Computed values

Ba$_{2}$V$_{4}$Te$_{3}$O$_{18}$ (space group C2/c) by PBE (remark: it relaxed far from the starting structure) → calculated band gap 2.78 eV
honeycomb Na$_{2}$IrO$_{3}$ by HSE06+D3 → calculated band gap 1.10 eV; vs experiment: band gap 0.42 eV (Mott gap, approximate)
zinc blende BeS (space group F$\bar{4}$3m) by revPBE+D3 → calculated band gap 3.09 eV; vs experiment: band gap 5.5 eV
NaCl-type LuN, at the r2SCAN geometry by CAM-B3LYP → calculated band gap 3.54 eV; vs experiment: band gap 1.55 eV (rock-salt)
Tl$_{2}$CeP$_{2}$S$_{7}$ (space group P2$_{1}$/c), at the r2SCAN+rVV10 geometry by HSE06 → calculated band gap 3.13 eV
cotunnite-type CaH$_{2}$ (space group Pnma) by LAK → calculated band gap 3.75 eV
Ag8SnSe6 (space group Pmn21) by vdW-DF-cx (remark: it relaxed far from the starting structure) → calculated band gap 0.00 eV; vs experiment: band gap 0.8 eV (powder, optical absorption)
Cs$_{2}$Ba$_{3}$(P$_{2}$O$_{7}$)$_{2}$ (space group P2$_{1}$2$_{1}$2$_{1}$), at the r2SCAN geometry by B3LYP → calculated band gap 6.90 eV
half-Heusler ZrNiSn (space group F-43m), on the r2SCAN structure by LAK → calculated band gap 0.72 eV; vs experiment: band gap 0.46 eV (activation of high-temperature resistivity)
NaVSi$_{2}$O$_{6}$ pyroxene by r²SCAN+D3 → calculated band gap 1.07 eV
PbCuAsS3 (space group Pmn21), on the r2SCAN structure by CAM-B3LYP → calculated band gap 4.24 eV; vs experiment: band gap 1.33 eV (295 K)
Na$_{6}$Si$_{3}$OS$_{8}$ (space group P2$_{1}$/c) by B3LYP → calculated band gap 4.71 eV; vs experiment: Na6Si3OS8 (monoclinic): band gap 3.57 eV